Calculations on Sr2PtCu2 [Immm] with r²SCAN yield a cell volume per atom of 22.4 A^3/atom.
With r²SCAN, we obtain for Sr3CaTc2N6 [P-3m1] a cell volume per atom of 18.6 A^3/atom.
Calculations on HfCuAl [P-6m2] with r²SCAN yield a cell volume per atom of 16.3 A^3/atom.
Calculations on CaCrF5 [Immm] with r2SCAN+U yield a cell volume per atom of 14.5 A^3/atom. As measured, CaCrF5 (C2/c) has a volume of 14.11 Å³/atom (diffraction).
With r²SCAN, we obtain for Gd2GaGe [Amm2] a cell volume per atom of 23.8 A^3/atom.
Calculations on potassium phosphide [P63/mmc] with r2SCAN+rVV10 yield a cell volume per atom of 34.2 A^3/atom.
Calculations on Hf5Ir2In4 [Pbam] with r²SCAN yield a cell volume per atom of 20.2 A^3/atom.
Calculations on Y3RhAg2 [P-3m1] with r²SCAN yield a cell volume per atom of 22.4 A^3/atom.
Calculations on CsRhNpS3 [P21/m] with r2SCAN+rVV10 yield a cell volume per atom of 27.6 A^3/atom.
Calculations on Ca8Pd2Al [C2/m] with r²SCAN yield a cell volume per atom of 31.1 A^3/atom.
Calculations on KCuMgCl5 [C2/c] with r2SCAN+U+rVV10 yield a cell volume per atom of 24.4 A^3/atom.
With r2SCAN+rVV10, we obtain for Ca2EuI6 [C2/m] a cell volume per atom of 41.6 A^3/atom.
Calculations on SrIr4Bi12 [Im-3] with r2SCAN+rVV10 yield a cell volume per atom of 27.4 A^3/atom.
With r²SCAN, we obtain for BaRu4Si4 [P42/n] a cell volume per atom of 17.1 A^3/atom.
With r2SCAN+rVV10, we obtain for C8H3F2MnO5 [P21/c] a cell volume per atom of 12.2 A^3/atom.
With r²SCAN, we obtain for Ag2Ga7 [P-31m] a cell volume per atom of 17.4 A^3/atom.